compound	space group	case	observed	functional	remark	result
Cr2La3N6	I4/mmm	antiferromagnetic order between adjacent (100) planes	-	GGA-PBEsol	-	mean density of states in a window of roughly ±0.4 eV centred on E_F 0.515 states/eV per atom
H3Se2	P1	-	-	rev-vdW-DF2	-	average electron effective mass 0.46 m0
SnMg2O4	C2/m	uniaxially strained by +1.5% along [100], zero transverse strain	-	GGA-PBEsol	-	calculated minimum direct band gap 2.655 eV
GaAlSc2N4	Pm	pressure: 5 GPa	-	GGA-PBEsol	-	cell length a 6.131 angstrom; b 3.403 angstrom; c 8.853 angstrom; calculated density 4.362 g cm⁻³; mean NN distance 1.945 angstrom; minimum distance from N to its nearest neighbors 1.880 angstrom
SnTi2Se6	P-31m	shear strain of +1.2% between the [11-20] and [1-100] directions	-	r2SCAN+D3(BJ)	-	mean NN distance 2.581 angstrom; minimum distance from Sn to its nearest neighbors 2.683 angstrom; longest Sn bond length in the first coordination shell 2.703 angstrom
RuMnCaSi2	I-4m2	ferromagnetic alignment	-	r2SCAN meta-GGA	-	cell volume per atom 16.7 Å3/atom
Ga7Ti	Fm-3m	-	-	MS-B86bl	-	mean density of states in a window of roughly ±0.2 eV centred on E_F 0.513 states/eV per atom
InLiC	P63/mmc	-	-	DFT-LDA	-	average electron effective mass 0.06 m0
RbIBr	Cm	-	-	r2SCAN meta-GGA	-	bulk modulus K 9 GPa
CuLiPt2Mn4	C222	-	-	GGA-PBEsol	-	magnetic moment per atom 0.03 μ_B/atom
Sn3STe2	Cm	-	-	r2SCAN meta-GGA	-	bulk modulus K 29 GPa
Ga2MnMo3C2	P3m1	-	-	PET-OMat-S (machine-learned potential)	-	cell volume per atom 12.9 Å3/atom
ZnLiNaS2	P3m1	-	ZnLiNaS2 (alloy, P-3m1): band gap = 3.41 eV (UV-Vis transmission)	DFT-LDA	-	calculated band-gap energy 1.78 eV
Ga4Ba3Si2	C2/m	-	-	r2SCAN meta-GGA	-	formation enthalpy -0.57 eV/atom
Ni2PdPtCr4	Cmmm	pressure: 10 GPa	-	r2SCAN meta-GGA	-	mean density of states in a window of roughly ±0.2 eV centred on E_F 1.032 states/eV per atom; G_VRH 123.0 GPa; Hill Young's modulus E_H 323.4 GPa; Voigt-Reuss-Hill Poisson ratio ν_VRH 0.315; longitudinal sound velocity v_l (polycrystalline) 6.390 km/s; aggregate shear-wave velocity V_S 3.322 km/s
infinite-layer CuCaO2	-	-	-	HSE06 hybrid DFT	-	cell volume per atom 11.7 Å3/atom
AlHgCsF6	P312	-	-	r2SCAN meta-GGA	-	cell volume per atom 19.1 Å3/atom
RhCu3Y2B4C2	C222	-	-	MACE-MPA-0 (machine-learned potential)	-	lowest optical-branch frequency at the BZ center (negative for an imaginary mode) 90.35 cm-1
Sn3In2Pd3	R-3m	pressure: 20 GPa	-	MS-PBEl	-	calculated band-gap energy 0.00 eV
Au6Ba2SiGe	P4mm	pressure: 6 GPa	-	r2SCAN meta-GGA	-	cell length a 6.290 angstrom; c 5.453 angstrom; calculated density 11.98 g cm⁻³; mean NN distance 2.619 angstrom; minimum distance from Si to its nearest neighbors 2.406 angstrom; longest Si bond length in the first coordination shell 2.471 angstrom
Ga3N2As	R3	pressure: 3 GPa	-	r2SCAN meta-GGA	-	cell length a 5.953 angstrom; c 16.90 angstrom; calculated density 5.996 g cm⁻³; mean NN distance 2.036 angstrom; minimum distance from Ga to its nearest neighbors 1.927 angstrom; longest Ga bond length in the first coordination shell 2.347 angstrom
ZrMoCSi	R3m	pressure: 3 GPa	-	r2SCAN meta-GGA	-	cell volume per atom 14.3 Å3/atom
Ga2In	I4/mmm	-	-	MACE-MPA-0 (machine-learned potential)	doubtful: it relaxed to a cell whose proportions differ from the given one's by over 8%	cell volume per atom 21.8 Å3/atom
AlCu2Nb	Fm-3m	-	-	SOGGA	-	lowest optical-branch frequency at the BZ center (negative for an imaginary mode) 148.3 cm-1